According to HSE06@PBE, PtSn3S8 (R-3m) (-0.8% (0001) biaxial strain) (remark: doubtful: the step to a band edge, which was taken from another method's bands, may not hold here) has a computed band gap of 1.78 eV.
According to PBE, AlY3N4 (P-43m) has a V/N of 16.2 Å^3/atom.
According to GFN1-xTB (tight binding), ReMo3S8 (Pmm2) (+3% axial strain in the [100] direction) (remark: doubtful: it relaxed to a cell whose proportions differ from the given one's by over 8%) has an electronic density of states near the Fermi level (within about 0.4 eV) of 0.223 states/eV per atom, a ΔE vs. the undeformed cell of 5.573 meV/atom and a σ (uniaxial, tension positive) of 3.255 GPa.
At the HSE06@PBE level, GeSi2O6 (C2) (+1% (001) biaxial strain, out-of-plane dimension fixed) shows a computed E_g^dir of 6.647 eV.
According to HSE06@PBE, HfSiO4 (F-43m) (+1% (001) biaxial strain) has a computed band gap of 6.34 eV. As measured, unstrained HfSiO4 (amorphous) has a band gap of 6.0 eV.
According to LDA, WNbSe4 (P-6m2) (remark: doubtful: it includes the strain energy of another functional's geometry) has a formation energy from the elements of -0.73 eV/atom.
According to r2SCAN, cubic SrRuO3 (Pm-3m) (remark: doubtful) has an electronic density of states near the Fermi level (within about 0.2 eV) of 0.236 states/eV per atom, a maximum site-projected spin moment of 1.153 Bohr magnetons and an E − E(I4/mcm) of 21.93 meV/atom. Measurements on SrRuO3 (Pnma) find an ordered moment of 1.4 μB (for Ru, neutron powder diffraction).
According to PBE+D3(BJ), CrB-type CaSi has an electronic density of states near the Fermi level (within about 0.2 eV) of 0.427 states/eV per atom.
According to PBE+D3(BJ), CdZnTe2 (P3m1) has a V/N of 31.1 Å^3/atom.
At the PBE level, Ni2Pd2SiGe3 (Pm) (-3% (001) biaxial strain) shows a maximum distance from Ni to its first-shell neighbors of 2.936 Å and a strain perpendicular to the (001) plane of 3.755 %.
At the PBE level, NaRuO2 (R-3m) shows a V/N of 11.1 Å^3/atom. When it is measured, the volume is 10.84 Å³/atom (diffraction).
At the HSE06@PBE level, orthorhombic-I HfO2 shows a computed band gap of 5.86 eV. In experiments on HfO2 (phase not stated), the band gap is 6.0 eV.
According to PET-OMat-S (machine-learned potential), RuV2NbO8 (Cm) (remark: without LO-TO splitting) has a maximum zone-center phonon frequency (no LO-TO splitting) of 882 cm^-1.
According to SevenNet-l3i5 (machine-learned potential), SrAl2PbO6 (P4/mmm) has a C44 of 64.86 GPa, a ν_VRH of 0.342, a polycrystalline longitudinal sound velocity of 5.994 km s⁻¹, a S-wave velocity of the polycrystalline material of 2.938 km s⁻¹ and a Debye temperature derived from elastic moduli of 438.7 K.
According to PBEsol, Ti4MgO8 (R-3m) (+1% (0001) biaxial strain) has a strain perpendicular to the (0001) plane of -0.739 %.
At the PET-MAD-S 1.6 (machine-learned potential) level, MoGeSi (I4mm) (-2% (001) biaxial strain) shows a ΔE vs. the undeformed cell of 14.66 meV/atom and an average in-plane stress (σ_xx + σ_yy)/2 (tensile > 0) of -8.294 GPa.
According to LDA, Ru2Mo (C2/c) has an electronic density of states near the Fermi level (within about 0.2 eV) of 0.870 states/eV per atom.
At the GLLB-SC level, Ge2Bi2Se5 (Cm) shows an effective mass of electrons of 0.20 m_0.
According to PBEsol, SnGe2SiO8 (C2/m) (-1% axial strain in the [001] direction) has a V/N of 9.6 Å^3/atom.
According to PBE, Ti2P4Te (P-6m2) has a V/N of 24.7 Å^3/atom.
According to PBE, Zn4Mg3O7 (R3m) (+1% (11-20) biaxial strain) has a V/N of 12.5 Å^3/atom.
According to PET-OMat-S (machine-learned potential), Si2CGe (R3m) (+1.5% axial strain in the [11-20] direction) has a V/N of 15.5 Å^3/atom.
According to PET-MAD-S 1.6 (machine-learned potential), HfGeO4 (Pmn21) (+1.6% (001) biaxial strain, out-of-plane dimension fixed) has a ΔE vs. the undeformed cell of 7.819 meV/atom and an average in-plane stress (σ_xx + σ_yy)/2 (tensile > 0) of 4.274 GPa.
At the PBE level, V2Ni (Fm-3m) shows a lowest ω_opt(Γ) (< 0 if imaginary) of 218.0 cm^-1.